GGA-PBE run on Cs4HgCdTe2 in R-3m, +2% biaxial strain in the (0001) plane, other dimensions held finished: mean distance to the nearest neighbour = 3.948 Å, shortest distance from Hg to its first shell of neighbours = 3.945 Å, longest distance from Hg to its first shell of neighbours = 4.021 Å
GGA-PBEsol run on C49 hafnium disilicide in Cmcm finished: transverse speed of sound in a polycrystal = 3.535 km/s, elastic Debye temperature = 462.6 K
HSE06 hybrid DFT run on Ga7P2As5 in R3m, on the lattice of In7P2As5 finished: calculated band gap = 0.00 eV
PET-OMat-S (machine-learned potential) run on CdMnSe2 in Cm, -0.8% isotropic strain within the (010) plane finished: energy relative to the unstrained cell = 0.670 meV/atom, mean in-plane stress, positive in tension = -0.478 GPa
GGA-PBE run on 51R-SiC in R3m, -0.8% biaxial strain in the (0001) plane finished: energy relative to the unstrained cell = 2.520 meV/atom, mean in-plane stress, positive in tension = -4.797 GPa
GW (G₀W₀@PBE) run on rock-salt zinc(II) oxide finished: calculated band gap = 1.95 eV; vs measured: ZnO (phase not stated): band gap 3.35 eV (bulk, listed as optical band gap)
GGA-PBE run on ZrMoN2 in R-3m, -1.5% isotropic strain within the (10-10) plane finished: density of states within about 0.2 eV of the Fermi level = 0.567 states/eV per atom, mean Fermi velocity = 4.327 10⁵ m/s, mean in-plane stress, positive in tension = -5.167 GPa
PET-OMat-S (machine-learned potential) run on ScBi2TiO6 in R3 finished: bulk modulus = 109 GPa
DFT-LDA run on BiSbTe3 in R3m (remark: without LO-TO splitting) finished: highest zone-center phonon frequency = 158 cm-1; vs measured: BiSbTe3 (alloy, R-3m): highest zone-centre phonon 155.5 cm⁻¹ (Raman)
GGA-PBE run on Cu2Al2SbPCl2 in C2, -1.6% isotropic strain within the (100) plane finished: lattice constant a = 12.56 Å, lattice constant b = 5.673 Å, lattice constant c = 6.378 Å, density = 3.287 g/cm³, mean distance to the nearest neighbour = 2.280 Å, shortest distance from Cu to its first shell of neighbours = 2.176 Å
MACE-MPA-0 (machine-learned potential) run on CuSnO3 in R32 finished: elastic constant C11 = 211.1 GPa, elastic constant C12 = 157.1 GPa, elastic constant C13 = 111.9 GPa, elastic constant C33 = 232.9 GPa, elastic constant C44 = 14.26 GPa
TPSS run on Mo2N (dimolybdenum nitride) in R-3m finished: calculated band gap = 0.00 eV; vs measured: Mo2N (phase not stated): band gap 0 eV (a metal, no gap)
HSE06@PBE run on Ga3P2As in Imm2 finished: calculated smallest direct gap = 2.218 eV
HSE06@PBE run on In2AlGaO6 in Cm, +1.6% isotropic strain within the (001) plane finished: calculated band gap = 3.32 eV
SevenNet-0 (machine-learned potential) run on Ga3AlAs2Sb2 in Pmm2 finished: lowest optical phonon at the zone centre (negative if imaginary) = 48.53 cm⁻¹
PBE+D3(BJ) run on Rb4PBr in P-6m2 (remark: without LO-TO splitting) finished: highest zone-center phonon frequency = 151 cm-1
GGA-PBEsol run on WTiO4 in Pmn2_1, 2 GPa finished: volume = 10.7 Å³/atom
GGA-PBE run on AlB2-type zirconium diboride, -3.6% isotropic strain within the (0001) plane finished: volume = 9.7 Å³/atom; vs measured: unstrained ZrB2 (P6/mmm): volume 10.18 Å³/atom (diffraction)
HSE06@PBE run on Cs2AgSbCl6 double perovskite in Fm-3m, +2% biaxial strain in the (110) plane, other dimensions held finished: calculated band gap = 2.24 eV
MACE-MPA-0 (machine-learned potential) run on Ni2AsBr in P-4m2 finished: shear modulus (Hill average) = 13.77 GPa, Young's modulus (Hill average) = 37.60 GPa, elastic constant C11 = 70.02 GPa, elastic constant C12 = 16.65 GPa, elastic constant C13 = 36.69 GPa, elastic constant C33 = 130.9 GPa
MACE-MPA-0 (machine-learned potential) run on NiGeS2 in P-3m1 (remark: without LO-TO splitting) finished: highest zone-center phonon frequency = 242 cm-1
GGA-PBE run on SnMoSe2S2 in P3m1 finished: density of states at the Fermi level = 0.255 states/eV per atom
r2SCAN meta-GGA run on Ge3Si5 in Amm2, +1.5% isotropic strain within the (001) plane finished: lowest optical phonon at the zone centre (negative if imaginary) = 88.47 cm⁻¹
GGA-PBEsol run on Cd3Mg3SeTe5 in Cm finished: mean distance from the Mg site to its 4 nearest neighbours = 2.737 Å